DFT results

Crystal, Space group, System, Method, Mean atomic volume [Å³ per atom], observed
MgGd2Pt9, No. 160, -, PBE+U, 18.4, -
ScMnSi, P-62m, spins ferromagnetic, DFT-PBE, 15.7, -
TiWO5, No. 31, "(001) biaxial strain, ε = -0.8%", PET-OMat-S (machine-learned potential), 13.4, -
AuAlTi2O6, Pmm2, at 5 GPa, PET-MAD-S 1.6 (machine-learned potential), 11.3, -
Ti3NbSi2Ge2, Pmmm, -, DFT-PBEsol, 15.2, -
rock-salt TaC, Fm-3m, -3% biaxial strain in the (001) plane, DFT-PBE, 10.7, unstrained TaC (Fm-3m): volume 11.04 Å³/atom (diffraction)
gray tin (tin), -, -, MACE-MPA-0 (machine-learned potential), 35.8, volume 34.19 Å³/atom (diffraction)
Lu2Si2O7 (lutetium pyrosilicate), No. 12, -, MACE-MPA-0 (machine-learned potential), 12.7, "volume 12.51 Å³/atom (293 K, diffraction)"